DFT results

* Tl2Na2PBr (P4mm), on the lattice of Cs2Na2PBr: GW (G0W0 from PBE) theoretical lowest direct bandgap 0.911 eV
* CdPbSSe (R3m), on the lattice of MgPbSSe: PBE0 theoretical lowest direct bandgap 2.215 eV
* cubic SrTiO3 (Pm-3m): GW (G0W0 from PBE) theoretical lowest direct bandgap 3.674 eV [measured: smallest direct gap = 3.77 eV (cubic perovskite, single crystal, 300 K, spectroscopic ellipsometry)]
* ZrS2 (Pca21), +1.5% uniaxial strain along [100]: GFN1-xTB (tight binding) theoretical lowest direct bandgap 0.676 eV
* B1 KCl: HSE06@PBE theoretical lowest direct bandgap 6.548 eV [measured: band gap = 8.4 eV (direct)]
* titanium oxide (TiO2) (Fm-3m), on the lattice of ZrO2: GW (G0W0 from LDA) theoretical lowest direct bandgap 2.374 eV [measured: unstrained TiO2 (anatase, I41/amd): smallest direct gap = 3.5 eV]
* yttrium scandium nitride (YScN2) (P4/mmm), +1.6% uniaxial strain along [110], other dimensions held: PBE0 theoretical lowest direct bandgap 1.708 eV
* MgZn2S2Se (Imm2), on the lattice of CdZn2S2Se: DFT (PBEsol) theoretical lowest direct bandgap 1.865 eV
* Ge2Bi2Te5 (Cm), +2% biaxial strain in the (100) plane, other dimensions held: PW91 theoretical lowest direct bandgap 0.303 eV
* In3Al3P2Sb4 (P3m1), at 1 GPa: DFT (r2SCAN) (remark: doubtful: the gap is so narrow that the bands may be crossed or inverted) theoretical lowest direct bandgap 0.024 eV
* zinc indium sulfide (ZnIn2S4) (I-4), on the lattice of ZnGa2S4: HSE06@PBE theoretical lowest direct bandgap 2.688 eV [measured: unstrained ZnIn2S4 (hexagonal, P63mc): band gap = 2.4 eV (powder, UV-vis diffuse reflectance)]
* NaAgI2O6 (Pc): hybrid DFT (HSE06) theoretical lowest direct bandgap 3.532 eV